First-principles data

Sc2GaAl2N5 (R-3m) / GGA-PBEsol / CBM effective mass 0.37 m_e
Sc2H3P3O9 (P63/m), +2.4% biaxial strain in the (0001) plane / GGA-PBEsol / calculated band gap 4.53 eV
CSi$_{7}$ (R3), uniaxial strain ∥ [11-20]: -1.5% / GGA-PBE / average volume per atom 15.8 Å³/atom
Ge$_{2}$CdZnO$_{4}$ (Pm) / GGA-PBE / mean distance d$_{avg}$ of the 4 nearest atoms from the Ge site 2.136 Å
ordered Zr$_{0.5}$Hf$_{0.5}$O$_{2}$ (I-4m2) / GGA-PBEsol / density 6.602 g/cm^3 / mean nearest-neighbour distance 2.057 Å / unit cell dimension a 3.986 Å / unit-cell edge length c 10.56 Å / mean distance d$_{avg}$ of the 6 nearest atoms from the Hf site 2.072 Å
YLuF6 (P2/m) / GGA-PBEsol / CBM effective mass 0.54 m_e
KMo$_{3}$S$_{3}$ (P6$_{3}$/m) / GGA-PBE / average volume per atom 21.9 Å³/atom
Re$_{3}$Mn$_{3}$In$_{2}$C$_{2}$ (Pmmm) / WC (remark: not the ground state; doubtful: it includes the strain energy of another functional's geometry) / energy relative to the ordered P4mm structure -22.77 meV/atom
CdMnO$_{2}$ (R-3m), 10 GPa / LDA / mean magnitude of the group velocity on the Fermi surface 2.385 10⁵ m/s / maximum spin magnetic moment on a single atom 4.324 μ_B
MoWO5 (I4mm) / GGA-PBE / average volume per atom 17.8 Å³/atom
marcasite-type ruthenium diphosphide (Pnnm), uniaxial strain ∥ [100]: +3% / MACE-MPA-0+D3(BJ) (machine-learned potential) (remark: without LO-TO splitting) / highest phonon wavenumber at q = 0 (without LO–TO splitting) 430 1/cm
GaAlO$_{3}$ (R32), -2.4% (11-20) biaxial strain / MACE-MPA-0 (machine-learned potential) / strain energy 14.39 meV/atom / average in-plane stress (tensile positive) -10.66 GPa
YAlO3 (R-3) / mBJ (remark: doubtful) / directionally averaged hole effective mass (harmonic mean) 1.944 m_e
2H-copper gallium oxide (P6$_{3}$/mmc), +1.6% (0001) biaxial strain / GGA-PBE / strain energy 4.202 meV/atom / average in-plane stress (tensile positive) 3.872 GPa
hcp ruthenium metal, +2% (0001) biaxial strain / GGA-PBEsol (remark: without LO-TO splitting) / highest phonon wavenumber at q = 0 (without LO–TO splitting) 272 1/cm
Fe$_{4}$PtPdNi$_{2}$ (Pmm2), -3% (100) biaxial strain / PET-OMat-S (machine-learned potential) / strain energy 6.773 meV/atom / average in-plane stress (tensile positive) -0.417 GPa
Rb$_{2}$VCS (P-6m2) / r²SCAN (remark: doubtful: it includes the strain energy of another functional's geometry) / heat of formation 0.10 eV atom⁻¹
NiAs-type chromium antimonide (P6$_{3}$/mmc) / r²SCAN / heat of formation -0.11 eV atom⁻¹ [lab value: formation enthalpy -5.999 kJ/mol (powder, 298 K, high-temperature direct synthesis calorimetry)]
Ge2SeTe, sheet, +1% uniaxial strain in its plane, at right angles to a shortest lattice vector / rev-vdW-DF2 / ionisation energy 4.47 eV
BiNiWO$_{6}$ (C2/m) / PBE+U / average volume per atom 13.0 Å³/atom
InAl2P2As (P3m1) / GGA-PBEsol (remark: without LO-TO splitting) / highest phonon wavenumber at q = 0 (without LO–TO splitting) 428 1/cm
ordered CdS$_{0.5}$Se$_{0.5}$ (P3m1) / WC / directionally averaged hole effective mass (harmonic mean) 0.230 m_e
H$_{3}$Cu$_{2}$O$_{3}$I (R-3m) / GGA-PBEsol (remark: doubtful) / heat of formation -0.72 eV atom⁻¹
Ti$_{3}$Hf$_{2}$C$_{2}$N$_{3}$ (Imm2) / GGA-PBE / heat of formation -1.42 eV atom⁻¹